Simulation summary

- KTaO3 [Pm-3m]: r²SCAN incompressibility 211 GPa; vs experimental value: bulk modulus = 235 GPa (cubic perovskite, adiabatic)
- Hf₃Si₂ [P4/mbm]: LAK ΔE_f -0.78 eV per atom
- CrF₃ [R3̄c]: MS2 unit-cell parameter a 4.996 Å, unit-cell parameter c 13.245 Å; vs experimental value: a = 4.98, c = 13.22 Å (trigonal)
- rhombohedral LaAlO₃: r²SCANh ΔE_f -3.65 eV per atom; vs experimental value: formation enthalpy = -3.7185 eV/atom (298 K)
- CsCl-type ScRu: HSE06+D3 ΔE_f -0.74 eV per atom; vs experimental value: formation enthalpy = -0.4612 eV/atom (powder, direct synthesis calorimetry)
- kamiokite (Fe₂Mo₃O₈): RPBE mean atomic volume 11.5 A^3/atom; vs experimental value: volume = 11.16 Å³/atom (diffraction)
- YCo₃B₂ [P6/mmm]: r²SCAN+rVV10 (remark: in its own antiferromagnetic order) magnetization M 0.00 Bohr magnetons per atom
- Er2CdS4 [Fd-3m]: PBE+D3 unit-cell parameter a 11.094 Å; vs experimental value: a = 11.135 Å (spinel)